Simulation summary

NaAgCdGeSe4 (space group I-4, tetragonal), +0.5% uniaxial strain along [100] by PBEsol -> volume 26.8 Å^3/atom
ZrGaAl2 (space group I4/mmm), at 5 GPa by SCAN -> volume 16.7 Å^3/atom
Ti4NiPd (space group P4/mmm, tetragonal) by HSE06 -> softest optical mode frequency at q = 0 (negative if unstable) 110.0 cm⁻¹
H2SO4 (sulfuric acid) (space group C2/c, monoclinic) by PET-OMAD-S+D3(BJ) (machine-learned potential) -> softest optical mode frequency at q = 0 (negative if unstable) 53.34 cm⁻¹
Zn5In2S8 (space group I-4m2, tetragonal) by r2SCAN+D3(BJ)-ATM -> mh* (harmonic average over directions) 0.581 m_0
Al4P3As (space group Pmm2, orthorhombic) by AK13 -> me* 0.40 m_0
Mo2C (space group P-31m) by HSE06 -> N(E) within ~0.2 eV of EF 0.502 states/eV per atom
layered hexagonal MgMoN2, -1% uniaxial strain along [0001] by PBEsol (remark: without LO-TO splitting) -> highest Γ-point phonon frequency 790 cm⁻¹
CuZn6 (space group Fm-3m) by PBEsol -> volume 14.5 Å^3/atom
BaCuSbSe3 (space group P21/m, monoclinic) by PBEsol -> Voigt–Reuss–Hill shear modulus 24.47 GPa, modulus of elasticity (Hill average) 61.90 GPa, VRH Poisson's ratio 0.265, polycrystalline longitudinal sound velocity 3.608 km/s, shear sound speed (polycrystalline) 2.041 km/s
CaMgO2 (space group P4/nmm) by MACE-MPA-0 (machine-learned potential) -> volume 13.3 Å^3/atom
ZrTiZnGa (space group I-4m2, tetragonal) by PET-MAD-S 1.6 (machine-learned potential) (remark: without LO-TO splitting) -> highest Γ-point phonon frequency 266 cm⁻¹
alpha-tin(II) sulfide, +1% biaxial strain in the (100) plane by r2SCAN -> cell length a 11.30 Å, lattice parameter b 3.998 Å, cell parameter along the c axis 4.592 Å, density ρ 4.826 g/cm3, mean distance to the closest neighbouring atom 2.634 Å, minimum first-shell coordination distance d_min of S 2.634 Å [lab value: SnS (Pnma): a = 11.4, b = 4.091, c = 4.21 Å (diffraction, on the paper's own axes); unstrained SnS (Pnma): density = 5.08 g/cm³ (288 to 298 K)]
CaGa2Sb2O7 (space group R32, rhombohedral) by r2SCAN+rVV10 -> E_f -2.03 eV per atom
GaAl2N3 (space group P3m1, trigonal), -2% uniaxial strain along [0001] by r2SCAN0 -> calculated Eg (direct) 5.586 eV [lab value: GaAl2N3 (alloy, P63mc): band gap = 4.87 eV (film, optical transmittance and reflectance)]
La2ScSnN (space group P4/mmm), on the lattice of La2YSnN by PBEsol -> (ρλ)_c 13.47 10⁻¹⁶ Ω m²
InAl2NP2 (space group P3m1, trigonal) by PET-OMat-S (machine-learned potential) -> elastic stiffness constant C44 37.39 GPa, VRH Poisson's ratio 0.276, empirically predicted hardness HV 7.018 GPa, polycrystalline longitudinal sound velocity 6.508 km/s, shear sound speed (polycrystalline) 3.618 km/s, Debye temperature ΘD from the average sound velocity 448.9 K
HIrSSe (space group R3m, rhombohedral) by r2SCAN -> calculated Eg (direct) 1.809 eV
MoSi2C3 (space group Imm2, orthorhombic) by r2SCAN (remark: without LO-TO splitting) -> highest Γ-point phonon frequency 800 cm⁻¹
Ag2CaSnS4 (space group I-42m) by SevenNet-0+D3(BJ) (machine-learned potential) (remark: doubtful: it relaxed to a cell whose proportions differ from the given one's by over 8%) -> softest optical mode frequency at q = 0 (negative if unstable) 31.67 cm⁻¹
delta-YH2 (space group Fm-3m) by r2SCAN -> volume 11.7 Å^3/atom [lab value: volume = 11.71 Å³/atom (diffraction)]
Mo2ReSSe5 (space group Cm, monoclinic) by rVV10 -> softest optical mode frequency at q = 0 (negative if unstable) 56.19 cm⁻¹
CaMgSe2 (space group P4/mmm, tetragonal) by HSE06 -> calculated E_gap 2.13 eV
NiGeO3 (space group R-3, rhombohedral) by r2SCAN+rVV10 (remark: doubtful) -> mh* (harmonic average over directions) 4.254 m_0